{"formula": "SnMgNa2S4", "sg": "P2/m", "xc": "r²SCAN+rVV10", "theoretical density [g/cm^3]": 3.30, "energy relative to competing phases [meV/atom]": 3, "cohesive energy E_c [eV/atom]": 3.69}
{"formula": "MnNiBiTlO6", "sg": "Pc", "xc": "DFT-r2SCAN", "volume per atom [Å3/atom]": 11}
{"formula": "ZrW2N4", "sg": "Pmc21", "xc": "DFT-r2SCAN", "E_f [eV/atom]": -1.1}
{"formula": "Sb3AsO6", "sg": "R-3m", "case": "(10-11) face", "xc": "r²SCAN+rVV10", "ionization energy [eV]": 6.3}
{"formula": "marcasite-type RuAs2", "xc": "DFT-r2SCAN", "volume per atom [Å3/atom]": 17, "expt.": "volume = 16.61 Å³/atom (diffraction)"}
{"formula": "NbTaSi4P8", "sg": "Pm", "case": "(001) face", "xc": "r²SCAN+D4", "γ_surf [J/m2]": 0.1}
{"formula": "NaTiPdAgBi2", "sg": "I212121", "xc": "DFT-r2SCAN", "shear modulus [GPa]": 27, "Young modulus [GPa]": 72}
{"formula": "GaAgTeS", "sg": "Pna21", "case": "temperature: 300", "xc": "Boltzmann equation in PET-MAD, on a structure that the potential relaxed and DFT didn't", "relative coherence contribution to the lattice thermal conductivity at room temperature (BTE, machine-learned potential) [%]": 11.45, "Γ_4ph/Γ_total of heat-carrying modes (300 K, BTE, ML potential) [%]": 18.5, "MFP below which phonons contribute 50% of κ_lat at room temperature (ML potential, BTE) [nm]": 35.0, "lattice thermal conductivity κ_a at room temperature (Boltzmann transport, ML potential) [W m-1 K-1]": 1.00, "lattice contribution to the thermal conductivity along b at room temperature (Boltzmann transport, ML interatomic potential) [W m-1 K-1]": 0.75, "c-axis lattice thermal conductivity at room temperature from the Boltzmann transport equation with a machine-learned potential [W m-1 K-1]": 0.73}
{"formula": "ScNb3O6", "sg": "P6322", "case": "temperature: 300", "xc": "Boltzmann equation in r²SCAN", "lattice thermal conductivity (κ_xx + κ_yy + κ_zz)/3 at room temperature (r2SCAN, BTE) [W m-1 K-1]": 26.16, "lattice contribution to the thermal conductivity along the least conducting axis at room temperature, calculated by solving the BTE with the r²SCAN functional [W m-1 K-1]": 11.67, "max-to-min anisotropy ratio of the phonon thermal conductivity at room temperature from r²SCAN BTE calculations": 2.86, "average phonon linewidth-to-frequency ratio at room temperature from the Boltzmann transport equation with r2SCAN [%]": 0.66, "coherence fraction κ_C/(κ_P + κ_C) at room temperature from r2SCAN BTE calculations [%]": 1.57}
{"formula": "MnSi", "sg": "P4/mmm", "xc": "DFT-r2SCAN", "shear modulus [GPa]": 72, "Young modulus [GPa]": 183}
{"formula": "Hf3La4O12", "sg": "R-3", "case": "(0001) face", "xc": "DFT-r2SCAN", "γ_surf [J/m2]": 1.0}
{"formula": "TiPb2PoO6", "sg": "C2/m", "xc": "DFT-HSE06", "high-frequency relative permittivity": 6.84, "minimum optical phonon frequency at q = 0 [cm-1]": -202, "highest Γ-point phonon frequency including LO–TO splitting [cm-1]": 730}